Calculated properties

When Rh3PdGa2 in P-3m1 is calculated with optB88-vdW+SOC, the electronic density of states near the Fermi level (within about 0.2 eV) is 0.669 states/eV per atom. As measured, BAs (F-43m) at ambient pressure has a volume of 13.63 Å³/atom (diffraction). When wurtzite boron monoarsenide in P6_3mc (at 12 GPa) is calculated with r²SCAN-L, the volume per atom is 12.8 Å³ per atom. We ran PBEsol on MgCdHg2S4 in Pm and found that its calculated energy band gap is 0.69 eV. When pyrite-type SiN2 (-1.2% biaxial strain in the (001) plane) is calculated with PBEsol (remark: without LO-TO splitting), the highest Γ-point phonon frequency is 1047 1/cm.